Simulation summary

tetragonal molybdenum dioxide
functional: PBEsol
unit-cell parameter a: 4.620 Å
lattice parameter c: 3.162 Å
ρ: 6.296 g/cc
average nearest-neighbor distance ⟨dNN⟩: 1.992 Å
experiment: a = 4.847, c = 2.814 Å (diffraction); MoO2 (distorted rutile, P21/c): density = 6.47 g/cm³

W2SeTe3 [No. 156], P3m1 ordering, 7% unlike pairs
functional: rVV10
unit-cell parameter a: 3.533 Å
lattice parameter c: 13.99 Å
ρ: 9.105 g/cc
average nearest-neighbor distance ⟨dNN⟩: 2.708 Å

HfTiSnSiO8 [No. 119], P = 8 GPa
functional: PBEsol
unit-cell parameter a: 6.420 Å
lattice parameter c: 6.370 Å
ρ: 6.339 g/cc
average nearest-neighbor distance ⟨dNN⟩: 1.799 Å
shortest center-to-vertex distance in the O coordination polyhedron: 1.625 Å
longest O–X distance (X = first-shell neighbor): 1.905 Å

GeSi2O6 [No. 5]
functional: r²SCAN
unit-cell parameter a: 8.651 Å
length of lattice vector b: 4.903 Å
lattice parameter c: 5.495 Å
ρ: 3.203 g/cc
average nearest-neighbor distance ⟨dNN⟩: 1.631 Å
∠(a, c) of the conventional cell: 90.57 deg

BaAl2ZrO6 [No. 155]
functional: r²SCAN
unit-cell parameter a: 5.344 Å
lattice parameter c: 13.14 Å
ρ: 5.804 g/cc
average nearest-neighbor distance ⟨dNN⟩: 1.995 Å

CoNiSi4 [No. 166]
functional: PBEsol
unit-cell parameter a: 3.768 Å
lattice parameter c: 37.07 Å
ρ: 5.026 g/cc
average nearest-neighbor distance ⟨dNN⟩: 2.281 Å

HfZr2TiO8 [No. 121], (110) biaxial strain, ε = -2%
functional: PBEsol
unit-cell parameter a: 5.031 Å
lattice parameter c: 10.16 Å
ρ: 6.940 g/cc
average nearest-neighbor distance ⟨dNN⟩: 1.972 Å
shortest center-to-vertex distance in the Hf coordination polyhedron: 2.128 Å
longest Hf–X distance (X = first-shell neighbor): 2.209 Å

MgGa2S2Se2 [No. 5], (001) biaxial strain, ε = +1.5%
functional: PBEsol
unit-cell parameter a: 7.949 Å
length of lattice vector b: 10.56 Å
lattice parameter c: 5.523 Å
ρ: 3.857 g/cc
average nearest-neighbor distance ⟨dNN⟩: 2.358 Å
shortest center-to-vertex distance in the Ga coordination polyhedron: 2.299 Å

Sn2S3Se [No. 156]
functional: PBE+D3(BJ)
unit-cell parameter a: 3.713 Å
lattice parameter c: 23.48 Å
ρ: 4.888 g/cc
average nearest-neighbor distance ⟨dNN⟩: 2.614 Å
shortest center-to-vertex distance in the Se coordination polyhedron: 2.692 Å
longest Se–X distance (X = first-shell neighbor): 2.694 Å

Fe2Ni5 [No. 12]
functional: PBEsol
unit-cell parameter a: 8.177 Å
length of lattice vector b: 2.461 Å
lattice parameter c: 7.414 Å
ρ: 9.065 g/cc
average nearest-neighbor distance ⟨dNN⟩: 2.442 Å
∠(a, c) of the conventional cell: 95.73 deg

ilmenite-type LiNbO3 [R-3], +1.2% biaxial strain in the (0001) plane
functional: PBEsol
unit-cell parameter a: 5.257 Å
lattice parameter c: 14.13 Å
ρ: 4.355 g/cc
average nearest-neighbor distance ⟨dNN⟩: 1.948 Å
shortest center-to-vertex distance in the O coordination polyhedron: 1.892 Å
longest O–X distance (X = first-shell neighbor): 2.253 Å
experiment: unstrained LiNbO3 (R-3): a = 5.212, c = 14.356 Å (powder, Powder X-ray Rietveld refinement); unstrained LiNbO3 (point group 3m, R3c): density = 4.7 g/cm³ (single crystal)

PtVGeSi [No. 6], (001) biaxial strain, ε = -3%
functional: PBEsol
unit-cell parameter a: 5.542 Å
length of lattice vector b: 3.163 Å
lattice parameter c: 6.598 Å
ρ: 9.957 g/cc
average nearest-neighbor distance ⟨dNN⟩: 2.444 Å
shortest center-to-vertex distance in the Pt coordination polyhedron: 2.354 Å

Cs2FI [No. 166], P = 6 GPa
functional: PBE
unit-cell parameter a: 4.307 Å
lattice parameter c: 24.14 Å
ρ: 5.288 g/cc
average nearest-neighbor distance ⟨dNN⟩: 3.064 Å
shortest center-to-vertex distance in the Cs coordination polyhedron: 2.905 Å
longest Cs–X distance (X = first-shell neighbor): 2.905 Å

CoAgNi [No. 156]
functional: PBEsol
remark: doubtful
unit-cell parameter a: 2.623 Å
lattice parameter c: 6.366 Å
ρ: 9.870 g/cc
average nearest-neighbor distance ⟨dNN⟩: 2.464 Å

MgNiF4 [Cmmm]
functional: PBE
unit-cell parameter a: 6.619 Å
length of lattice vector b: 6.675 Å
lattice parameter c: 3.101 Å
ρ: 3.854 g/cc
average nearest-neighbor distance ⟨dNN⟩: 2.019 Å

CdSnSb2 [No. 160]
functional: PBEsol
unit-cell parameter a: 4.622 Å
lattice parameter c: 22.27 Å
ρ: 5.739 g/cc
average nearest-neighbor distance ⟨dNN⟩: 2.782 Å
shortest center-to-vertex distance in the Sb coordination polyhedron: 2.731 Å
longest Sb–X distance (X = first-shell neighbor): 2.917 Å